NbO₂(ClO₂) (#4) was studied in r2SCAN meta-GGA, where its electronic part of the relative permittivity (εel) equals 4.61.
wurtzite LiF (#186) was studied in r2SCAN meta-GGA, where its electronic part of the relative permittivity (εel) equals 1.83, its lowest Γ-point optical vibrational wavenumber equals 152 cm^-1, its maximum zone-center phonon frequency with LO-TO splitting equals 691 cm^-1 and its mean infrared-active phonon frequency equals 445 cm^-1. As measured, LiF (Fm-3m) has an electronic permittivity of 1.92.
Within r2SCAN meta-GGA, Pb₂SnBrF₅ (#99) is found to have an electronic part of the relative permittivity (εel) of 4.21.
Within r2SCAN meta-GGA, montroydite (HgO) (Pnma) is found to have an electronic part of the relative permittivity (εel) of 5.73.
Within r2SCAN meta-GGA, PtGa₂Se₄ (#87) is found to have an electronic part of the relative permittivity (εel) of 8.50.
AgGaSnSe₄ (#82) was studied in r2SCAN meta-GGA, where its electronic part of the relative permittivity (εel) equals 7.67.
Ac₃O₄Br (#8) was studied in r2SCAN meta-GGA, where its electronic part of the relative permittivity (εel) equals 3.86, its lowest Γ-point optical vibrational wavenumber equals 68 cm^-1, its maximum zone-center phonon frequency with LO-TO splitting equals 502 cm^-1 and its mean infrared-active phonon frequency equals 119 cm^-1.
perovskite BaZrS3 (Pnma) was studied in r2SCAN meta-GGA, where its electronic part of the relative permittivity (εel) equals 8.23, its lowest Γ-point optical vibrational wavenumber equals 51 cm^-1 and its maximum zone-center phonon frequency with LO-TO splitting equals 422 cm^-1.
Within r2SCAN meta-GGA, Cs₂S₂O₃·H₂O (#12) is found to have an electronic part of the relative permittivity (εel) of 2.81.
Within r2SCAN meta-GGA, AsPO₄ (#9) is found to have an electronic part of the relative permittivity (εel) of 3.23, a lowest Γ-point optical vibrational wavenumber of 50 cm^-1 and a maximum zone-center phonon frequency with LO-TO splitting of 1260 cm^-1.
HgBr (#139) was studied in r2SCAN meta-GGA, where its electronic part of the relative permittivity (εel) equals 5.82.
CsAcO₂ (#160) was studied in DFT (PBEsol), where its electronic part of the relative permittivity (εel) equals 4.09, its lowest Γ-point optical vibrational wavenumber equals 35 cm^-1, its maximum zone-center phonon frequency with LO-TO splitting equals 422 cm^-1, its lattice contribution to the static permittivity equals 15.3 and its mean infrared-active phonon frequency equals 101 cm^-1.
La2SnS4 (Cc) was studied in r2SCAN meta-GGA, where its electronic part of the relative permittivity (εel) equals 8.43.
CaGeP2S6 (P21) was studied in r2SCAN meta-GGA, where its electronic part of the relative permittivity (εel) equals 6.17.
Within r2SCAN meta-GGA, LiBaRhF₆ (#149) is found to have an electronic part of the relative permittivity (εel) of 2.39, a lowest Γ-point optical vibrational wavenumber of 64 cm^-1, a maximum zone-center phonon frequency with LO-TO splitting of 593 cm^-1 and a mean infrared-active phonon frequency of 87 cm^-1.
SrZn₂As₂ (#164) was studied in r2SCAN meta-GGA, where its electronic part of the relative permittivity (εel) equals 10.78, its lowest optical phonon frequency equals 66 cm^-1, its maximum zone-center phonon frequency with LO-TO splitting equals 228 cm^-1 and its vibrational frequency of strontium moving in phase with its own copies equals 117 cm^-1.
Within r2SCAN meta-GGA, NaCaBO₃ (#176) is found to have an electronic part of the relative permittivity (εel) of 2.65, a lowest Γ-point optical vibrational wavenumber of 87 cm^-1 and a maximum zone-center phonon frequency with LO-TO splitting of 1359 cm^-1.
ZrTiS₆ (#6) was studied in r2SCAN meta-GGA, where its electronic part of the relative permittivity (εel) equals 8.23.
Within r2SCAN meta-GGA, Li₃AlSb₂ (#72) is found to have an electronic part of the relative permittivity (εel) of 9.69.
SnBi₂Po₂Te₂ (#166) was studied in r2SCAN meta-GGA, where its electronic part of the relative permittivity (εel) equals 42.08.
Within r2SCAN meta-GGA, Ca₃(PO₄)₂ (#148) is found to have an electronic part of the relative permittivity (εel) of 3.03, a lowest optical phonon frequency of 66 cm^-1, a maximum zone-center phonon frequency with LO-TO splitting of 1196 cm^-1 and a dielectric factor 1/ε∞ − 1/ε0 in the Fröhlich coupling of 0.289.
ZrTeS₂ (#11) was studied in r2SCAN meta-GGA, where its electronic part of the relative permittivity (εel) equals 14.14.
LiAl(SO₄)₂ (#12) was studied in r2SCAN meta-GGA, where its electronic part of the relative permittivity (εel) equals 2.51, its lowest Γ-point optical vibrational wavenumber equals 65 cm^-1, its maximum zone-center phonon frequency with LO-TO splitting equals 1351 cm^-1 and its wavenumber of the lowest infrared-active vibration equals 65 cm^-1.
KAuTe (#51) was studied in r2SCAN meta-GGA, where its electronic part of the relative permittivity (εel) equals 5.17, its lowest Γ-point optical vibrational wavenumber equals 23 cm^-1 and its maximum zone-center phonon frequency with LO-TO splitting equals 200 cm^-1.